{"compound": "TiHf3S8", "space_group": "#164", "system": "two-dimensional crystal, N = 3 layers", "method": "LDA", "ionization energy [eV]": 6.3}
{"compound": "Sn3GeO8", "space_group": "#21", "method": "revTPSS", "volume [Å³/atom]": 13}
{"compound": "AlGaInAs3", "space_group": "#156", "method": "PET-OMAD-S (machine-learned potential)", "elastic constant C44 [GPa]": 26.55, "Poisson's ratio (Hill average)": 0.284, "Vickers hardness (empirical estimate) [GPa]": 4.605, "longitudinal speed of sound in a polycrystal [km/s]": 4.538, "transverse speed of sound in a polycrystal [km/s]": 2.492, "elastic Debye temperature [K]": 284.4}
{"compound": "C", "space_group": "#166", "system": "two-dimensional crystal, N = 4 layers", "method": "rev-vdW-DF2", "remark": "doubtful", "work function [eV]": 4.4, "measured": "C (graphene, P63/mmc): work function 4.6 eV (monolayer)"}
{"compound": "Co6FeMnSi8", "space_group": "#146", "method": "PBEsol", "density [g/cm³]": 6.693, "mean distance to the nearest neighbour [Å]": 2.284, "lattice constant a [Å]": 6.233, "lattice constant c [Å]": 15.24, "mean distance from Fe to its 13 nearest neighbours [Å]": 2.523, "mean distance from Mn to its 13 nearest neighbours [Å]": 2.524}
{"compound": "rhombohedral Al4C3", "system": "(11-20) surface, 8.3 Å slab", "method": "rev-vdW-DF2", "remark": "doubtful: it includes the strain energy of another functional's geometry", "surface energy [J/m2]": 2.1}
{"compound": "Au", "space_group": "Fm-3m", "system": "(110) surface, 13.2 Å film", "method": "PBE", "mean distance to the nearest neighbour [Å]": 2.870, "distance between the film's outermost nuclei [Å]": 11.53, "shortest distance between two atoms [Å]": 2.842}
{"compound": "Ni2GeSi", "space_group": "#31", "system": "(010) surface, 16.0 Å slab", "method": "PBE", "mean distance to the nearest neighbour [Å]": 2.327, "distance between the film's outermost nuclei [Å]": 15.20, "shortest distance between two atoms [Å]": 2.265}
{"compound": "FeCo", "space_group": "#65", "system": "(100) surface, 5.6 Å slab", "method": "r2SCAN", "density of states within about 0.2 eV of the Fermi level [states/eV per atom]": 0.613, "spin polarisation near the Fermi level [%]": -54.23, "largest spin moment on one atom [μB]": 3.158}
{"compound": "MoWS4", "system": "neutral antisite W on the Mo sublattice (W_Mo) in a sheet, 36-atom supercell, referenced to the pure elements", "method": "BLYP", "remark": "doubtful: it includes the strain energy of another functional's geometry", "defect formation energy [eV]": 0.2}
{"compound": "zinc-blende SnGe", "method": "PBE", "volume [Å³/atom]": 31}
{"compound": "Ga2PAs", "space_group": "#8", "system": "neutral vacant As site (Va_As) (site 2 of 2), 32-atom supercell, referenced to the pure elements", "method": "r²SCAN+D3(BJ)-ATM+SOC", "remark": "doubtful: it includes the strain energy of another functional's geometry", "defect formation energy [eV]": 4.0}